Calculated properties

SnInNaO$_4$ [Pmc2$_1$]; SevenNet-l3i5 (machine-learned potential); isotropic shear modulus μ (Hill approximation) 48.04 GPa; polycrystalline Young's modulus (Hill) 120.3 GPa; Poisson's ratio (Voigt–Reuss–Hill average) 0.252; aggregate compressional wave velocity V$_P$ 5.001 km s⁻¹; transverse acoustic velocity v$_T$ in polycrystalline form 2.881 km s⁻¹; θ$_D$ from the mean sound velocity 403.7 K
sylvite (KCl); r2SCAN+rVV10; isotropic shear modulus μ (Hill approximation) 10.99 GPa; polycrystalline Young's modulus (Hill) 28.16 GPa; elastic stiffness c11 53.44 GPa; elastic stiffness c12 5.43 GPa; elastic stiffness c44 6.11 GPa [expt.: shear modulus 10.5 GPa (isotropic-solid value), Young's modulus 24 GPa (298 K, forged single crystal), C11 40.32 GPa (single crystal, 300 K), C12 6.6 GPa (300 K), C44 6.31 GPa (NaCl type, single crystal, 298 K, adiabatic)]
Ru [Fm-3m]; PET-OMat-S (machine-learned potential); isotropic shear modulus μ (Hill approximation) 165.1 GPa; polycrystalline Young's modulus (Hill) 417.0 GPa; elastic stiffness c11 427.5 GPa; elastic stiffness c12 225.9 GPa; elastic stiffness c44 229.8 GPa; Poisson's ratio (Voigt–Reuss–Hill average) 0.263 [expt.: Ru (P63/mmc): shear modulus 172.6 GPa; Ru (hcp, P63/mmc): Young's modulus 414 GPa (293 K, static), Poisson's ratio 0.25 (298 K, annealed)]
ordered Al$_{0.5}$InGa$_{0.5}$O$_3$ [R3]; MACE-MPA-0+D3(BJ) (machine-learned potential); isotropic shear modulus μ (Hill approximation) 83.41 GPa; polycrystalline Young's modulus (Hill) 218.1 GPa; elastic stiffness c11 322.4 GPa; elastic stiffness c12 146.9 GPa; elastic stiffness c13 116.3 GPa; elastic stiffness c33 298.6 GPa
Ga$_3$YN$_4$ [Pm-3m]; PBE; isotropic shear modulus μ (Hill approximation) 99.53 GPa; polycrystalline Young's modulus (Hill) 248.7 GPa; elastic stiffness c11 251.4 GPa; elastic stiffness c12 122.1 GPa; elastic stiffness c44 132.9 GPa; Poisson's ratio (Voigt–Reuss–Hill average) 0.249
PbHfCs$_4$Cl$_{12}$ [R-3m]; PET-OMat-S (machine-learned potential); isotropic shear modulus μ (Hill approximation) 4.38 GPa; polycrystalline Young's modulus (Hill) 10.98 GPa; elastic stiffness c11 13.93 GPa; elastic stiffness c12 4.45 GPa; elastic stiffness c13 3.96 GPa; elastic stiffness c33 14.20 GPa
FeMoPPb [Pm]; PET-OMat-S (machine-learned potential); isotropic shear modulus μ (Hill approximation) 43.98 GPa; polycrystalline Young's modulus (Hill) 113.4 GPa
V$_2$Nb$_3$N$_5$ [Amm2]; PET-OMat-S (machine-learned potential); isotropic shear modulus μ (Hill approximation) 219.5 GPa; polycrystalline Young's modulus (Hill) 535.4 GPa